First-principles data

| formula | space group | system | functional | remark | result | experimental value |
|---|---|---|---|---|---|---|
| CrCdNaF6 | P-31c | - | r2SCAN | - | largest spin moment on one atom 2.870 μB | - |
| VSe2 | - | isolated sheet | PBEsol | - | largest spin moment on one atom 0.909 μB | - |
| FeMgRb2F6 | R-3m | - | r2SCAN | - | largest spin moment on one atom 3.690 μB | - |
| OsReFe2O8 | P21/m | - | r2SCAN | - | largest spin moment on one atom 3.980 μB | - |
| MoVCl6 | P-31m | - | r2SCAN | - | largest spin moment on one atom 1.916 μB | - |
| GaInMn2O5 | P63/mmc | - | PBE+U | - | largest spin moment on one atom 4.590 μB | - |
| LaAs2FeO6 | R3 | lattice fixed to that of LaSb2FeO6 | HSE06 | - | largest spin moment on one atom 4.186 μB | - |
| AlMn4ScO7 | P63/mmc | - | PBE+U | - | largest spin moment on one atom 4.560 μB | - |
| MnHfSr2O6 | P4/mmm | pressurized to 20 GPa | PBEsol | not the ground state | largest spin moment on one atom 2.583 μB | - |
| Eu2Pt2Sn | P4/mbm | - | PBE+U | - | largest spin moment on one atom 6.720 μB | - |
| KAgNiO2 | Cccm | - | PBE+U | - | largest spin moment on one atom 1.760 μB | - |
| rutile NiF2 | - | - | PBE+U | - | largest spin moment on one atom 1.793 μB | ordered moment 2 μB (rutile, for Ni) |
| SbNi3F12 | Im-3m | - | PBE+U | - | largest spin moment on one atom 1.730 μB | - |
| Fe3Y3Sb4 | Fdd2 | - | PBE | - | largest spin moment on one atom 2.030 μB | - |
| InAuGd | P-62m | shear strain of +4.5% between the [11-20] and [0001] directions | PBEsol | - | largest spin moment on one atom 6.960 μB | - |
| Ru3CaSr2O9 | P4/mmm | - | HSE03 | - | largest spin moment on one atom 1.172 μB | - |
| Ba3IrMn2O9 | R3m | -1.5% biaxial strain in the (0001) plane | RPBE | - | largest spin moment on one atom 2.528 μB | - |
| InMn2LiTe4 | I-42m | - | rSCAN | - | largest spin moment on one atom 4.303 μB | - |
| CrVPbO4 | Pnma | - | PBE+U | - | largest spin moment on one atom 3.000 μB | - |
| TiFeBiPbO6 | Imm2 | ε_biax = +3% in the (001) plane | r2SCAN | - | largest spin moment on one atom 4.035 μB; energy relative to the unstrained cell 11.48 meV/atom; mean in-plane stress, positive in tension 4.538 GPa | - |
| Co5Sr4As5 | Cmcm | - | PBE | - | largest spin moment on one atom 1.330 μB | - |
| V4LuSi2 | P42/mnm | - | PBE | - | largest spin moment on one atom 0.000 μB | - |
| double perovskite RuLa2LiO6 | - | ε_biax = -0.75% in the (100) plane | PBE | not the ground state | largest spin moment on one atom 1.905 μB; energy relative to the unstrained cell 0.979 meV/atom; mean in-plane stress, positive in tension -1.389 GPa | unstrained RuLa2LiO6 (P21/c): ordered moment 2.2 μB (powder, for Ru, neutron diffraction) |
| GdK3As2S8 | C2/c | - | PBE+U | - | largest spin moment on one atom 6.870 μB | - |